Formula & Symmetry & System & Functional & Calculated band gap [eV] & lab value \\
\hline
Sc2Ge4TaNbO16 & C2 & - & GGA-PBEsol & 2.98 & - \\
ordered CdSe$_{0.5}$Te$_{0.5}$ & Pmn2$_1$ & - & PBE0@PBE & 1.75 & - \\
AlCu & R$\bar{3}$m & (10$\bar{1}$0) surface plane, thickness t = 5.6 Å & revPBE & 0.00 & bulk AlCu (body-centered orthorhombic): band gap = 0 eV (metallic, no gap) \\
NbSiC2 & P63mc & (10-10) surface, 5.5 Å film & LDA & 0.00 & - \\
CO2 & P6222 & - & GGA-PBE & 6.04 & - \\
Al$_3$PAs$_2$ & Imm2 & (010) surface plane, thickness t = 6.0 Å & HSE06@PBE & 1.15 & - \\
Ni2MnFe & P4/mmm & (110) surface, 7.4 Å film & LDA & 0.00 & - \\
Lu2Pd2In & P4/mbm & (100) surface, 11.4 Å film & r²SCAN & 0.00 & - \\
Zr$_2$Zn & - & (100)-oriented film, approx. thickness 8 Å, Au instead of the outermost Zn & WC & 0.00 & - \\
HfSi2 & - & (110) film, about 11 Å thick, with Zr for the outermost Hf & GGA-PBEsol & 0.00 & - \\
Cs$_2$SnBr$_2$I$_4$ & Imm2 & (110) surface plane, thickness t = 13.7 Å & HSE06@PBE & 1.49 & Cs2SnBr2I4 (alloy, Fm-3m): band gap = 1.4 eV (film, from diffuse reflectance spectra) \\
SnP$_3$ & R$\bar{3}$m & - & GGA-PBEsol & 0.00 & - \\
WO$_2$F$_2$ & Pmc2$_1$ & isolated sheet, 1-layer slab & GGA-PBE & 2.03 & - \\
ScInAl$_2$O$_6$ & R3 & - & PBE0 & 6.11 & - \\
ordered W$_{0.5}$Mo$_{0.5}$Te$_2$ & Pmma & isolated sheet, 1-layer slab & revTPSS & 1.13 & - \\
GaP & - & (110) surface plane, thickness t = 9.6 Å & r²SCAN & 1.26 & bulk GaP (zincblende, F-43m): band gap = 2.25 eV (indirect) \\
InAl$_2$P$_2$As & Imm2 & (100) surface plane, thickness t = 4.0 Å & HSE06@PBE & 2.73 & - \\
SnCdTe$_2$ & R$\bar{3}$m & - & optB88-vdW & 0.00 & - \\
GaTe & R3m & isolated sheet, thickness of 3 layers & GLLB-SC & 1.12 & GaTe (C2/m): band gap = 1.67 eV (nanostructure, 4 layers, room-temperature photoluminescence peak) \\
Al$_5$GaP$_3$As$_3$ & Cm & - & PBEsol+D3 & 1.29 & - \\
3C-AlN & - & (110) surface plane, thickness t = 9.3 Å & HSE06@PBE & 3.84 & bulk AlN (zincblende, F-43m): band gap = 5.4 eV (0 K) \\
wurtzite InSb & P6$_3$mc & (11$\bar{2}$0) surface plane, thickness t = 4.6 Å & LDA & 1.34 & bulk InSb (sphalerite, F-43m): band gap = 0.17 eV (300 K, direct) \\
rhombohedral In$_2$O$_3$ & - & (0001) surface plane, thickness t = 4.9 Å & PBE0@PBE & 3.27 & bulk In2O3 (corundum (α), R-3c): optical gap = 3.7 eV \\
spinel ZnAl$_2$Se$_4$ & - & - & HSE & 2.52 & ZnAl2Se4 (I-4): band gap = 3.5 eV (single crystal, 298 K) \\
chalcopyrite AgGaS$_2$ & I$\bar{4}$2d & (110) surface plane, thickness t = 6.1 Å & GGA-PBE & 1.88 & bulk AgGaS2 (I-42d): band gap = 2.73 eV (direct) \\
YTaSi$_2$ & Pmc2$_1$ & - & GGA-PBE & 0.00 & - \\
ordered GaAs$_{0.25}$P$_{0.75}$ & P$\bar{4}$3m & - & GGA-PBE & 1.16 & GaAs0.25P0.75 (alloy, F-43m): band gap = 2.12 eV (300 K, indirect, single-crystal epitaxial film, optical measurement) \\
ordered Zn$_{0.5}$Cd$_{0.5}$Te & I$\bar{4}$2d & (110) surface plane, thickness t = 8.9 Å & GGA-PBEsol & 1.60 & - \\
Ta$_2$RuCo & P4/mmm & (110) surface plane, thickness t = 4.3 Å & r²SCAN & 0.00 & - \\
permingeatite (Cu$_3$SbSe$_4$) & - & (100) surface plane, thickness t = 14.1 Å & GGA-PBEsol & 0.00 & bulk Cu3SbSe4 (I-42m): band gap = 0.31 eV (300 K, reported gaps scatter widely, probably defects, absorption) \\
AuInSe2 & R3m & (11-20) surface, 6.5 Å film & GGA-PBEsol & 0.36 & - \\
BiSbS$_3$ & C2/m & isolated sheet, 1-layer slab & HSE06@PBE & 1.95 & - \\